Ag3NbSe2Te2 in Fmm2, No. 42 was studied in DFT-PBEsol, where its formation energy per atom equals -0.09 eV/atom. Sr2MgGeN in P21/m, No. 11 was studied in DFT-PBEsol, where its mean radius of the first coordination shell around the magnesium site equals 2.054 Å. Within EAM (force field), Co5Au in Cmmm, No. 65 (remark: without LO-TO splitting) is found to have a top zone-centre optical mode of 273 cm^-1. Within DFT-HSE06, Ag2CoGeSe4 in Pmn21 (remark: not the ground state; doubtful) is found to have a theoretical band-gap energy of 1.12 eV. HfSnPtSe6 in R3, No. 146 (external pressure of 3 GPa) was studied in r²SCAN+D3(BJ), where its theoretical band-gap energy equals 0.53 eV. Within DFT-PBEsol, Rb2Sn2AsBi in P3m1, No. 156 is found to have a formation energy per atom of -0.30 eV/atom. Within DFT (LDA), Li7TaO6 in R3, No. 146 (remark: doubtful: the differences between the cells may be largely numerical noise or rounding) is found to have an electron effective mass m* of 2.25 m0. Ca3HgO in Pm-3m, No. 221 (lattice fixed to that of Ca3ZnO) was studied in r²SCAN-L, where its density of electronic states g(E) within roughly 0.2 eV on either side of the Fermi level equals 0.578 states/eV per atom. BaCa2Zn11 in Immm, No. 71 (applied [001]–[100] shear of +1.12%) was studied in DFT-r2SCAN, where its density of electronic states g(E) within roughly 0.4 eV on either side of the Fermi level equals 0.329 states/eV per atom, its E_strain equals 0.180 meV per atom and its shear stress component equals 0.268 GPa. fct CoPt (applied [100]–[001] shear of +2.25%) was studied in WC, where its density of electronic states g(E) within roughly 0.2 eV on either side of the Fermi level equals 1.107 states/eV per atom, its average Fermi velocity equals 3.748 10⁵ m/s, its DOS spin polarization near EF equals -64.76 %, its largest single-site spin moment (m_max) equals 1.932 μ_B, its E_strain equals 3.071 meV per atom and its shear stress component equals 3.324 GPa. In the lab, CoPt (P4/mmm) shows an ordered moment of 1.7 μB (for Co, on a powder). LaCo2Zn2 in I4/mmm, No. 139 was studied in MACE-MPA-0 (machine-learned potential), where its Hill shear modulus equals 28.33 GPa, its Young's modulus (Voigt–Reuss–Hill average) equals 76.53 GPa, its single-crystal elastic constant C11 equals 125.9 GPa, its single-crystal elastic constant C12 equals 44.98 GPa, its single-crystal elastic constant C13 equals 76.02 GPa and its single-crystal elastic constant C33 equals 136.6 GPa. Within HSE12s, WGe2 in I4/mmm (+1.2% biaxial strain in the (110) plane) is found to have an atomic volume of 15.2 Å³/atom. Within DFT-PBEsol, Bi5SeS4 in Immm is found to have a formation energy per atom of -0.18 eV/atom. Within DFT-r2SCAN, Ag2Co8Ni in C2/m, No. 12 is found to have an atomic volume of 12.0 Å³/atom. Within DFT-HSE06, Hf2ZrGeO8 in C2/m, No. 12 is found to have a theoretical band-gap energy of 4.06 eV. Within DFT-r2SCAN, Cu2GaMnSe4 in I-42m, No. 121 is found to have a magnetization M of 0.50 μB/atom.